Computed values

DFT (r2SCAN) gives neutral Oᵢ in ScZrSi (P4/nmm, #129) (cell size N_atoms = 24) an electronic DOS in a window of about ±0.4 eV centered on the Fermi energy of 0.631 states/eV per atom.
DFT (r2SCAN) gives a neutral Mn-on-Te antisite in CuMnTe2 (P-4m2) (32-atom cell) an electronic DOS in a window of about ±0.4 eV centered on the Fermi energy of 0.403 states/eV per atom, a DOS spin polarization near EF of 74.77 %, a total spin moment ms of the cell of 39 μ_B and a max. atomic spin moment ms of 4.481 μ_B.
DFT (PBEsol) predicts that neutral Hᵢ in CoPd₂Ni₂ (I4/mmm, #139) (cell size N_atoms = 25) has an electronic DOS in a window of about ±0.4 eV centered on the Fermi energy of 1.277 states/eV per atom, a DOS spin polarization near EF of -62.40 %, a total spin moment ms of the cell of 18.76 μ_B and a max. atomic spin moment ms of 1.945 μ_B.
DFT (r2SCAN) gives Y₄Zn₃In (R3̄m, #166) an electronic DOS in a window of about ±0.4 eV centered on the Fermi energy of 0.696 states/eV per atom.
DFT (PBEsol) gives HfOsP (P31m, #157) an electronic DOS in a window of about ±0.4 eV centered on the Fermi energy of 0.452 states/eV per atom.
TM predicts that neutral Va_C (site 2 of 3) in Zr₄V₂C₃N₃ (P3m1, #156) (cell size N_atoms = 36) (remark: doubtful) has an electronic DOS in a window of about ±0.4 eV centered on the Fermi energy of 0.439 states/eV per atom, a DOS spin polarization near EF of 25.83 %, a total spin moment ms of the cell of 5.405 μ_B and a max. atomic spin moment ms of 1.500 μ_B.
rVV10 predicts that Mo_In (6-fold site) in In₃Se₄ (R3̄m, #166) (on 1 of 12 sublattice sites) has an electronic DOS in a window of about ±0.4 eV centered on the Fermi energy of 0.315 states/eV per atom, a DOS spin polarization near EF of -11.53 % and a max. atomic spin moment ms of 1.968 μ_B.
SG4 gives Sr₂PtPd₃Si₄ (C222, #21) an electronic DOS in a window of about ±0.4 eV centered on the Fermi energy of 0.484 states/eV per atom.
hybrid DFT (HSE06) gives Ga_Al (site 2 of 2) in Fe₄Al₃Ge (P4/mmm, #123) (on 1 of 12 sublattice sites) (remark: doubtful: the cell isn't fully relaxed) an electronic DOS in a window of about ±0.4 eV centered on the Fermi energy of 0.236 states/eV per atom, a DOS spin polarization near EF of -12.66 %, a total spin moment ms of the cell of 16.83 μ_B and a max. atomic spin moment ms of 2.571 μ_B.
r2SCAN+SOC gives a neutral Y-on-Al antisite in YCu3Al2 (P6/mmm) (54-atom cell) an electronic DOS in a window of about ±0.4 eV centered on the Fermi energy of 0.400 states/eV per atom.
DFT (PBEsol) predicts that delta′-niobium nitride has an electronic DOS in a window of about ±0.4 eV centered on the Fermi energy of 0.218 states/eV per atom.
DFT-LDA gives WAl5 (P6322) an electronic DOS in a window of about ±0.4 eV centered on the Fermi energy of 0.188 states/eV per atom.
BEEF-vdW predicts that Zr_Ta (site 1 of 2) in Ta₃Nb₄ (I4/mmm, #139) (on 1 of 15 sublattice sites) has an electronic DOS in a window of about ±0.4 eV centered on the Fermi energy of 1.451 states/eV per atom.
DFT (PBEsol) predicts that Cd_Mg (14-fold site) in Mg₄Sc₅Al (P4/mmm, #123) (on 1 of 16 sublattice sites) has an electronic DOS in a window of about ±0.4 eV centered on the Fermi energy of 0.957 states/eV per atom.
DFT (PBEsol) predicts that iron vanadate (Pnc2, #30) (remark: not the ground state; doubtful: the moment doesn't fit the electron count, so bands are partly filled on this k-mesh) has an electronic DOS in a window of about ±0.4 eV centered on the Fermi energy of 0.423 states/eV per atom, a DOS spin polarization near EF of -49.29 % and a max. atomic spin moment ms of 3.714 μ_B. In the lab, FeVO4 (P-1) shows an ordered moment of 4.51 μB (for Fe, the largest of three sites, along the ellipse's major axis, at 2 K, by neutron diffraction).
DFT (PBEsol) gives neutral Vac_Ge (next to 4 Sn) in Sn₂GeSi (Cm, #8) (cell size N_atoms = 24) an electronic DOS in a window of about ±0.4 eV centered on the Fermi energy of 0.239 states/eV per atom.
hybrid DFT (HSE06) gives neutral Vac_Ti (site 1 of 3) in Zr₂Ti₃NbN₆ (Pmm2, #25) (cell size N_atoms = 48) an electronic DOS in a window of about ±0.4 eV centered on the Fermi energy of 0.305 states/eV per atom.
DFT (PBEsol) predicts that In_Mo in TaMoN (P4/nmm, #129) (on 1 of 8 sublattice sites) has an electronic DOS in a window of about ±0.4 eV centered on the Fermi energy of 0.344 states/eV per atom.
DFT (PBEsol) gives neutral Va_V in V₆MnIn (Pm3̄, #200) (cell size N_atoms = 32) an electronic DOS in a window of about ±0.4 eV centered on the Fermi energy of 1.084 states/eV per atom.
hybrid DFT (HSE06) predicts that Ga_Zn (6-fold site) in Au₆Zn₈Sn (R3̄, #148) (on 1 of 16 sublattice sites) (remark: doubtful) has an electronic DOS in a window of about ±0.4 eV centered on the Fermi energy of 0.208 states/eV per atom.
DFT (PBEsol) gives Mg3WN3 (Cmcm) an electronic DOS in a window of about ±0.4 eV centered on the Fermi energy of 0.062 states/eV per atom, a Voigt–Reuss–Hill shear modulus of 90.95 GPa, a Young's modulus (Voigt–Reuss–Hill average) of 224.8 GPa, a Poisson's ratio from the Hill-averaged bulk and shear moduli of 0.236, a polycrystalline longitudinal sound velocity of 6.518 km s⁻¹ and a speed of sound (shear waves, polycrystal) of 3.832 km s⁻¹.
MS0 predicts that neutral Hf_Nb (next to 4 C and 2 N) in Hf₄Nb₂C₃N₃ (P2/m, #10) (cell size N_atoms = 24) has an electronic DOS in a window of about ±0.4 eV centered on the Fermi energy of 0.275 states/eV per atom.
DFT (PBEsol) gives La₅Ir₂ (C2/c, #15) an electronic DOS in a window of about ±0.4 eV centered on the Fermi energy of 1.083 states/eV per atom.
hybrid DFT (HSE06) predicts that a neutral Sc vacancy (6-fold site) in Sc3GeN2 (P63/mmc) (36-atom cell) has an electronic DOS in a window of about ±0.4 eV centered on the Fermi energy of 0.145 states/eV per atom.
r2SCAN+SOC predicts that Cl_Te in kotulskite (palladium monotelluride) (P6₃/mmc, #194) (on 1 of 24 sublattice sites) (remark: doubtful) has an electronic DOS in a window of about ±0.4 eV centered on the Fermi energy of 0.443 states/eV per atom.
r2SCAN+SOC predicts that K_La (next to 4 Cu, 10 Ge and 1 Pt) in La₂PtCuGe₄ (C2, #5) (on 1 of 8 sublattice sites) has an electronic DOS in a window of about ±0.4 eV centered on the Fermi energy of 0.337 states/eV per atom.
AM05 gives Mg_Co (12-fold site) in tetracobalt nitride (Pm3̄m, #221) (doped with 12.5% magnesium) an electronic DOS in a window of about ±0.4 eV centered on the Fermi energy of 0.941 states/eV per atom, a DOS spin polarization near EF of -50.56 %, a total spin moment ms of the cell of 9.296 μ_B and a max. atomic spin moment ms of 1.865 μ_B.
DFT (PBEsol) predicts that Hf₅In₂ (P1̄, #2) has an electronic DOS in a window of about ±0.4 eV centered on the Fermi energy of 0.921 states/eV per atom.
DFT (PBEsol) predicts that neutral Vac_Pt (site 3 of 5) in TaFePt₁₄ (P4/mmm, #123) (cell size N_atoms = 32) has an electronic DOS in a window of about ±0.4 eV centered on the Fermi energy of 1.108 states/eV per atom, a DOS spin polarization near EF of -3.25 % and a max. atomic spin moment ms of 3.247 μ_B.
r2SCAN+rVV10 predicts that TaNb₂Fe₈Al (P3m1, #156) has an electronic DOS in a window of about ±0.4 eV centered on the Fermi energy of 0.761 states/eV per atom, a DOS spin polarization near EF of 19.85 % and a max. atomic spin moment ms of 2.470 μ_B.
DFT (PBEsol) predicts that Cd_Zn in Sc₂RuZn₄ (P4/nmm, #129) (on 1 of 16 sublattice sites) has an electronic DOS in a window of about ±0.4 eV centered on the Fermi energy of 0.292 states/eV per atom.
DFT-LDA gives Ti5In2Sn (I4/mmm) an electronic DOS in a window of about ±0.4 eV centered on the Fermi energy of 1.082 states/eV per atom.